formula	symmetry	case	theory	result	expt.
FeNi2Ag	R-3m	-	DFT-PBEsol	DOS within ~0.2 eV of EF 0.844 states/eV per atom; mean carrier speed at the Fermi energy 3.825 10⁵ m/s; spin polarization near EF -59.55 %; VRH shear modulus G 64.77 GPa; isotropic Young's modulus in the Voigt–Reuss–Hill (VRH) scheme 173.2 GPa; C11 291.8 GPa	-
WV₄C₅	P6̄m2	lattice parameters set to WMo₄C₅ values	mBEEF	DOS within ~0.2 eV of EF 0.315 states/eV per atom; spin polarization near EF -1.07 %; maximum local spin moment 1.017 μ_B	-
Zr₃RhGa₅	P6̄2m	-	OFR2	DOS within ~0.2 eV of EF 0.381 states/eV per atom	-
cubic CaFeO3	Pm-3m	on the lattice of SrFeO3	DFT (LDA)	DOS within ~0.2 eV of EF 0.240 states/eV per atom; spin polarization near EF -33.86 %; maximum local spin moment 2.675 μ_B	CaFeO3 (Pnma): ordered moment 3.5 μB (for Fe, the larger of two Fe moments, in a spiral model, at 15 K, by neutron diffraction, on a powder)
Fe₃Se	Cmcm	-	PBEsol+SOC	DOS within ~0.2 eV of EF 0.847 states/eV per atom; maximum local spin moment 2.790 μ_B; maximum on-site orbital magnetic moment (absolute value) 0.076 μ_B	-
Sc₂Cu₃In₂	R3̄m	-	DFT-PBEsol	DOS within ~0.2 eV of EF 0.627 states/eV per atom; VRH shear modulus G 24.81 GPa; isotropic Young's modulus in the Voigt–Reuss–Hill (VRH) scheme 67.82 GPa; C11 128.5 GPa; C12 67.58 GPa; C13 65.33 GPa	-
YRh₂NiB	P4/mmm	uniaxial strain ε = -1% along [100]	LAK	DOS within ~0.2 eV of EF 0.063 states/eV per atom	-
RuMn	R3̄m	lattice parameters set to NiMn values	r2SCAN+rVV10	DOS within ~0.2 eV of EF 1.451 states/eV per atom; mean carrier speed at the Fermi energy 3.457 10⁵ m/s	-